r2SCAN run on Nb6GaGe (niobium gallium germanide) (space group Pm-3, no. 200) finished: mean atomic volume = 17.1 Å^3/atom
r2SCAN run on Cd3S2Te2Zn (space group Cmm2, no. 35) finished: mean atomic volume = 28.4 Å^3/atom
LDA run on beta-Cl2Mg finished: mean atomic volume = 20.8 Å^3/atom; vs experiment: volume 22.68 Å³/atom (diffraction)
revPBE run on Mg3ZnO4 (magnesium zinc oxide) (space group Pm-3m, no. 221) finished: mean atomic volume = 10.0 Å^3/atom